* Cu2MgSnSe4 (space group I-4): r2SCAN calculated energy band gap 0.27 eV
* (C4H4N2)(C2I2) (space group P-1, no. 2): DD-r2SCANH with spin-orbit coupling calculated energy band gap 4.39 eV
* In2C3N6 (space group R-3c, no. 167): HSE06 calculated energy band gap 3.37 eV
* CCl2F2 (space group Fdd2): HSE06 calculated energy band gap 7.31 eV
* Nb2Se (space group C2/m, no. 12): r2SCAN calculated energy band gap 0.00 eV
* AlCs3O3 (space group P21/c, no. 14): HSE06 calculated energy band gap 3.96 eV
* CsInO2 (space group P63/mmc): GW (G0W0@r2SCAN) calculated energy band gap 3.90 eV
* beta-V2O5 (space group P21/m): HSE06+D3 calculated energy band gap 3.02 eV [experiment: V2O5 (Pmmn): band gap = 2.23 eV]
* PdCaBa3 (space group Cm, no. 8): BEEF-vdW calculated energy band gap 0.00 eV
* SnGe2O6 (space group C2/c): DD-r2SCANH with spin-orbit coupling calculated energy band gap 5.92 eV
* Pb3BaTe4 (space group R-3m, no. 166): HSE06 calculated energy band gap 1.55 eV
* rhombohedral tetraaluminium tricarbide: HSE06 calculated energy band gap 2.15 eV [experiment: band gap = 2.3 eV (single crystal, optical absorption)]
* AlZnAsSe (space group Pmn21, no. 31): HSE06 calculated energy band gap 2.55 eV
* tetragonal hafnium dioxide: DD-r2SCANH with spin-orbit coupling calculated energy band gap 7.15 eV [experiment: HfO2 (phase not stated): band gap = 5.8 eV (approximate value)]
* CrCa4N4 (space group Pnma, no. 62): HSE06 calculated energy band gap 2.41 eV
* Na2AgP (space group Cmcm): HSE06 calculated energy band gap 1.27 eV
* InBiTe (space group Pnma, no. 62): HSE06 calculated energy band gap 1.07 eV
* LiGe2N3 (space group Cmc21, no. 36): G0W0 with spin-orbit coupling calculated energy band gap 4.78 eV [experiment: band gap = 3.9 eV (powder, diffuse reflectance)]
* VTl3Se4 (space group I-43m, no. 217): HSE06 calculated energy band gap 2.30 eV
* YTh3 (space group Pm-3m): r2SCAN+rVV10 calculated energy band gap 0.00 eV
* Al2Te4O11 (space group P21/c, no. 14): HSE06 calculated energy band gap 4.07 eV
* Cd2TeS (space group I-42d, no. 122): DD-r2SCANH with spin-orbit coupling calculated energy band gap 1.86 eV
* Y2O2Se (space group I4/mmm): HSE06 calculated energy band gap 3.00 eV
* YTeBr (space group Pmmn): HSE06 calculated energy band gap 1.97 eV